formula & symmetry & system & functional & remark & result & measured \\
\hline
rutile-type zirconium oxide & - & - & PET-MAD-S 1.6 (machine-learned potential) & - & Tr(κL)/3 at 300 K 17.53 W/m-K; lattice thermal conductivity perpendicular to the c axis at 300 K 15.38 W/m-K; c-axis lattice thermal conductivity at 300 K 21.84 W/m-K; average κL at 300 K (isotopically pure) 17.79 W/m-K & ZrO2 (phase not stated): thermal conductivity = 2 W/(m K) (typical value), thermal conductivity = 2 W/(m K) (273 to 1473 K), thermal conductivity = 2.1 W/(m K) (ceramic, 298 K) \\
tetragonal Rb2NaNbO4 & I-42m, #121 & - & PBEsol & - & enthalpy of formation -2.1 eV/atom & - \\
tetragonal anhydrous magnesium sulfate (MgSO4) & I-4, #82 & - & r²SCAN & - & enthalpy of formation -2.1 eV/atom & MgSO4 (orthorhombic): formation enthalpy = -1284.9 kJ/mol (298 K) \\
trigonal Ga2BP3 & P3m1, #156 & - & WC+SOC & - & computed direct gap Eg,dir 0.877 eV & - \\
cubic ScTiMn4 & F-43m, #216 & (111) biaxial strain, ε∥ = -3%, ε⊥ = 0 & r²SCAN & doubtful & magnetic moment per atom 0.5 Bohr magnetons per atom & - \\
orthorhombic ZrCuGaAl & Pmmm, #47 & - & PBEsol & - & ρ(300 K) 16 μΩ-cm & - \\
orthorhombic Cu2In & Cmcm, #63 & P = 8 GPa & HSE06 & - & lowest zone-center optical phonon frequency (negative if imaginary) 43.46 cm^-1 & - \\
V3Mo3Sn2 & R32 & on the lattice of V3Mo3Ge2 & r²SCAN & - & density of states N(E) averaged over approximately EF ± 0.2 eV 0.391 states/eV per atom & - \\
triclinic BeCu2GeTe3Se & P1, #1 & - & PET-OMat-S (machine-learned potential) & - & enthalpy of formation -0.2 eV/atom & - \\
emplectite (CuBiS2) & - & -2.4% [001] uniaxial strain, lateral dimensions fixed & r²SCAN & - & strain energy per atom 3.409 meV per atom; σ_uniaxial (tensile > 0) -2.141 GPa & - \\
tetragonal K2HgSnSe4 & I-42m, #121 & P = 1 GPa & r²SCAN & - & average volume per atom 28 Å^3/atom & K2HgSnSe4 (I-42m) at ambient pressure: volume = 28.27 Å³/atom (diffraction) \\
rhombohedral Rb2InBiBr6 & R3, #146 & - & PBEsol & - & Debye temperature (elastic) 105.7 K & - \\
orthorhombic BaCuInSn2 & Imm2, #44 & - & optB88-vdW & - & computed band gap 0.0 eV & - \\
orthorhombic Pt5IrGe2Si & Amm2, #38 & - & PBEsol & - & ρ(300 K) 38 μΩ-cm & - \\
orthorhombic Ta5Zr & Cmmm, #65 & - & r²SCAN+SOC & - & density of states N(E) averaged over approximately EF ± 0.2 eV 1.427 states/eV per atom & - \\
tetragonal Ag2CuAsTe4 & I-4, #82 & - & r²SCAN & - & density of states N(E) averaged over approximately EF ± 0.2 eV 0.219 states/eV per atom & - \\